Compound & Symmetry & Case & Method & Remark & Result & measured \\
\hline
γ-TiCu & - & - & MS2 & - & density of states within about 0.2 eV of the Fermi energy 0.603 states/eV per atom; Fermi velocity averaged over the Fermi surface 3.792 10⁵ m/s & - \\
ilmenite-type ZnGeO3 & R-3 & - & HSE06@PBE & - & computed electronic band gap 4.30 eV & - \\
Si3C5 & P-43m, no. 215 & -2.25% biaxial strain parallel to (001), zero out-of-plane strain & SevenNet-l3i5 (machine-learned potential) & - & frequency of the lowest Γ-point optical mode (negative values denote imaginary frequencies) 363.5 cm-1 & - \\
beta-trisilicon tetranitride & - & P63 starting geometry & PBEsol & - & total (electronic + ionic) dielectric constant 8.2 & static permittivity 7.9 (ceramic, hot-pressed, at 10 GHz) \\
layered alpha-lithium aluminium oxide & - & (0001)-plane biaxial strain: +1.2% & SevenNet-l3i5 (machine-learned potential) & - & strain energy 3.300 meV/atom; average of the two in-plane principal stresses (tension taken as positive) 5.178 GPa & - \\
gallium monoarsenide & P6_3/mmc, no. 194 & - & GFN1-xTB (tight binding) & - & V/N 19.8 Å3/atom & GaAs (F-43m): volume 22.59 Å³/atom (diffraction) \\
InAl3 & P-6m2 & on the lattice of CdAl3 & WC & without LO-TO splitting & maximum zone-center phonon frequency (no LO-TO splitting) 336 cm-1 & - \\
TiWCB & R3m & on the lattice of TiWCN & WC & - & density of states within about 0.2 eV of the Fermi energy 0.346 states/eV per atom; Fermi velocity averaged over the Fermi surface 4.748 10⁵ m/s & - \\
PbSi3C2Ge2 & Pm, no. 6 & - & PBEsol & - & computed electronic band gap 0.00 eV & - \\
CoNiAl3 & R3m, no. 160 & - & PET-OMat-S (machine-learned potential) & - & frequency of the lowest Γ-point optical mode (negative values denote imaginary frequencies) 104.2 cm-1 & - \\
MnPtTe2 & Pmma, no. 51 & under uniaxial strain of +2% in the [100] direction & PET-OMat-S (machine-learned potential) & - & V/N 22.3 Å3/atom & - \\
Ga4TeSeS2 & P3m1, no. 156 & - & rVV10 & without LO-TO splitting & maximum zone-center phonon frequency (no LO-TO splitting) 303 cm-1 & - \\
Ti3Ni3SiGe2 & P-62m, no. 189 & - & PBEsol & - & V/N 13.4 Å3/atom & - \\
ordered In1.5Ga0.5S3 & R3, no. 146 & (0001)-plane biaxial strain: -3% & PBEsol+D3(BJ) & - & average electron effective mass 0.08 m_0 & - \\
Mo3ReS8 & Pmm2, no. 25 & uniaxial strain ∥ [100]: +1%, transverse dimensions constant & PBE+D3(BJ) & - & mean NN distance 2.393 Å; minimum distance from Mo to its nearest neighbors 2.400 Å; longest Mo bond length in the first coordination shell 2.436 Å & - \\
Cd2AsBr & P3m1 & +1% biaxial strain in the (0001) plane & PBEsol & - & V/N 30.8 Å3/atom & - \\
tetragonal lead(II) titanate & - & (001)-plane biaxial strain: +1.6% & PBE & doubtful: it relaxed to a cell whose proportions differ from the given one's by over 8% & strain energy 3.510 meV/atom; average of the two in-plane principal stresses (tension taken as positive) 2.374 GPa & - \\
SrAl4 & I4/mmm & - & SevenNet-l3i5 (machine-learned potential) & without LO-TO splitting & maximum zone-center phonon frequency (no LO-TO splitting) 337 cm-1 & - \\
Fe3RhN & Pm-3m, no. 221 & - & r2SCAN & doubtful & V/N 11.3 Å3/atom & - \\
CaOsS3 & Pnma & - & MACE-MPA-0 (machine-learned potential) & - & frequency of the lowest Γ-point optical mode (negative values denote imaginary frequencies) -48.09 cm-1 & - \\
ordered Mg0.5Zn0.5O & R-3m, no. 166 & uniaxial strain ∥ [0001]: +2%, transverse dimensions constant & r2SCAN & - & total (electronic + ionic) dielectric constant 17.5 & - \\
InGa2PSb2 & Imm2, no. 44 & under uniaxial strain of +2.4% in the [100] direction & r2SCAN & - & strain energy 3.987 meV/atom; stress along the uniaxial loading direction (positive for tension) 1.918 GPa & - \\
ordered Hf0.5Zr0.5Se2 & P2_1/m, no. 11 & - & r2SCAN & - & minimum distance from Se to its nearest neighbors 2.664 Å; longest Se bond length in the first coordination shell 3.043 Å & - \\
Sb2SeTe2 & - & 2D slab, +1.5% uniaxial strain along the shortest lattice vector & r2SCAN & doubtful & valence band maximum below the vacuum level 5.12 eV & - \\
InGa2Al2Sb5 & Imm2, no. 44 & +2% biaxial strain parallel to (100), zero out-of-plane strain & PBEsol & - & mean NN distance 2.710 Å; minimum distance from Sb to its nearest neighbors 2.685 Å; longest Sb bond length in the first coordination shell 2.829 Å & - \\
Pb2HfTiO6 & Pmm2, no. 25 & (001)-plane biaxial strain: +1% & PBEsol & without LO-TO splitting & maximum zone-center phonon frequency (no LO-TO splitting) 701 cm-1 & - \\
Sr2MgTeO6 & C2/m, no. 12 & - & PBE & doubtful & harmonic average of the effective mass of holes over crystal directions 1.632 m_0 & - \\
bismuth monotelluride & P6_3/mmc, no. 194 & - & PBE+D3(BJ) & - & ρ 6.909 g/cm^3; mean NN distance 3.110 Å; unit-cell edge length a 5.387 Å; length of lattice vector c 6.439 Å; minimum nearest-neighbour distance for Bi 3.110 Å & BiTe (tsumoite, P-3m1): density 8.23 g/cm³ \\
ordered Zr0.5Ti0.5O2 & I-4m2, no. 119 & uniaxial strain ∥ [001]: +3%, transverse dimensions constant & CHGNet 0.3.0 (machine-learned potential) & - & strain energy 6.253 meV/atom; stress along the uniaxial loading direction (positive for tension) 5.158 GPa & - \\
cubic Laves phase lanthanum dialuminide & Fd-3m, no. 227 & P = 1.5 GPa & PBEsol & without LO-TO splitting & maximum zone-center phonon frequency (no LO-TO splitting) 339 cm-1 & - \\
magnesium metasilicate & R3c, no. 161 & uniaxial strain ∥ [1-100]: -2.4%, transverse dimensions constant & MACE-MPA-0 (machine-learned potential) & - & strain energy 7.309 meV/atom; stress along the uniaxial loading direction (positive for tension) -11.59 GPa & - \\
kalsilite (KAlSiO4) & P6_3, no. 173 & (0001)-plane biaxial strain: +1% & PBEsol & - & frequency of the lowest Γ-point optical mode (negative values denote imaginary frequencies) 52.95 cm-1; mean high-frequency relative permittivity 2.462; orientationally averaged refractive index in the long-wavelength limit 1.569; birefringence (ne − no) -0.008 & unstrained KAlSiO4 (kalsilite, P63): refractive index 1.542 (at 589 nm), size of the birefringence 0.005 (at 589 nm) \\